Q: What does DFT-r2SCAN give for monoclinic CuGaO (C2/m, #12)?
A: The density is 7.19 g/cm³, the energy above competing phases is 78 meV/atom, the cohesive energy is 4.32 eV/atom and the states at Fermi level is 0.13 per eV per atom.

Q: What does DFT-HSE06 give for zircon (ZrSiO4)?
A: The calculated band gap is 6.45 eV.
Experimentally, it has a band gap of 7.1 eV (estimate from synchrotron-excited luminescence spectra).